Calculated properties

With DFT (PBEsol), we obtain for SiPbN2F2 [Cmmm] (at 7.5 GPa) (remark: doubtful) an electronic density of states near the Fermi level (within about 0.2 eV) of 0.101 states/eV per atom.
With r2SCAN meta-GGA, we obtain for NiCu2Zn [P4/mmm] (at 12 GPa) an electronic density of states near the Fermi level (within about 0.2 eV) of 0.254 states/eV per atom and an average electron speed at the Fermi level of 6.876 10⁵ m/s.
Calculations on nickeline (AsNi) with r2SCAN+rVV10 yield an electronic density of states near the Fermi level (within about 0.2 eV) of 0.473 states/eV per atom and an average electron speed at the Fermi level of 6.383 10⁵ m/s.
Calculations on AsNbPTa [Imm2] (-0.5% biaxial strain in the (100) plane) with DFT (PBE) (remark: doubtful: the k-mesh, or the interpolation on it, may be too coarse) yield an electronic density of states near the Fermi level (within about 0.2 eV) of 0.149 states/eV per atom.
Calculations on ReS4Ti [P-6m2] with r2SCAN meta-GGA yield an electronic density of states near the Fermi level (within about 0.2 eV) of 0.671 states/eV per atom.
With DFT (PBE), we obtain for SiTi [I-4m2] an electronic density of states near the Fermi level (within about 0.2 eV) of 0.406 states/eV per atom and an average electron speed at the Fermi level of 4.012 10⁵ m/s.
With PBE+D3(BJ), we obtain for AuScH4 [Cmmm] an electronic density of states near the Fermi level (within about 0.2 eV) of 0.129 states/eV per atom.
Calculations on B32 NaTl with optB86b-vdW yield an electronic density of states near the Fermi level (within about 0.2 eV) of 0.360 states/eV per atom and an average electron speed at the Fermi level of 6.825 10⁵ m/s.
With DFT (PBE), we obtain for GaGe2SbTe5 [P3m1] (+1.5% biaxial strain in the (0001) plane, other dimensions held) an electronic density of states near the Fermi level (within about 0.2 eV) of 0.281 states/eV per atom.
Calculations on AuInSTe [R3m] with DFT (PBEsol) (remark: doubtful: the average over energy may be far from the value at the Fermi level itself, and can even change the other way) yield an electronic density of states near the Fermi level (within about 0.2 eV) of 0.087 states/eV per atom.
With DFT (PBE), we obtain for B2FeZr2 [P4/mbm] (+2.4% shear strain between [001] and [100]) an electronic density of states near the Fermi level (within about 0.2 eV) of 0.363 states/eV per atom, a spin polarization near the Fermi level of 1.45 %, a maximum spin magnetic moment on a single atom of 0.488 μB, an E_strain of 3.692 meV atom⁻¹ and a σ_shear of 3.883 GPa.
With rSCAN, we obtain for MoW3 [R-3m] an electronic density of states near the Fermi level (within about 0.2 eV) of 0.442 states/eV per atom and an average electron speed at the Fermi level of 8.266 10⁵ m/s.
With DFT (PBEsol), we obtain for Cr2PtSe2Te4 [P3m1] an electronic density of states near the Fermi level (within about 0.2 eV) of 0.429 states/eV per atom, a spin polarization near the Fermi level of 41.30 % and a maximum spin magnetic moment on a single atom of 2.720 μB.
With DFT (PBEsol), we obtain for N5Nb3V2 [R-3m] (at 4 GPa) an electronic density of states near the Fermi level (within about 0.2 eV) of 0.592 states/eV per atom.
With DFT-LDA, we obtain for rock-salt CrN [Fm-3m] (remark: not the ground state) an electronic density of states near the Fermi level (within about 0.2 eV) of 0.874 states/eV per atom, an average electron speed at the Fermi level of 3.399 10⁵ m/s, a spin polarization near the Fermi level of 13.52 %, a Voigt–Reuss–Hill shear modulus of 115.7 GPa, a modulus of elasticity (Hill average) of 312.4 GPa and an elastic stiffness coefficient c11 of 656.1 GPa. Measurements on CrN (Fm-3m) find a Young's modulus of 400 GPa (B1-NaCl). Measurements on CrN (Fm-3m) find a C11 of 540 GPa (film, X-ray diffraction strain analysis of a polycrystalline coating).
Calculations on NbO6Sr2Ti [P4/mmm] with DFT (PBEsol) yield an electronic density of states near the Fermi level (within about 0.2 eV) of 0.206 states/eV per atom.